{"formula": "ZnO", "sg": "Pm-3n", "case": "neutral O interstitial, 24-atom cell", "xc": "DD-r²SCANH", "calculated widest gap near the Fermi level [eV]": 3.614, "calculated gap between filled and empty levels [eV]": 3.614, "experiment": "undoped ZnO (P63mc): band gap = 3.4 eV"}
{"formula": "ordered Al₀.₅In₀.₅B₄P₃Sb₂", "sg": "No. 6", "xc": "rev-vdW-DF2", "calculated band gap [eV]": 0.16}
{"formula": "ordered AlP₀.₂Sb₀.₈", "sg": "No. 82", "case": "neutral Al vacancy defect (next to 1 P and 3 Sb), 40-atom cell, from the pure elements", "xc": "r²SCAN", "remark": "doubtful", "formation energy [eV]": 3.38}
{"formula": "Ta₄AgAu", "sg": "No. 1", "xc": "PET-OMat-S (machine-learned potential)", "energy of mixing from Ta2Au and Ta2Ag in the C2/m structure [meV/atom]": -2.408}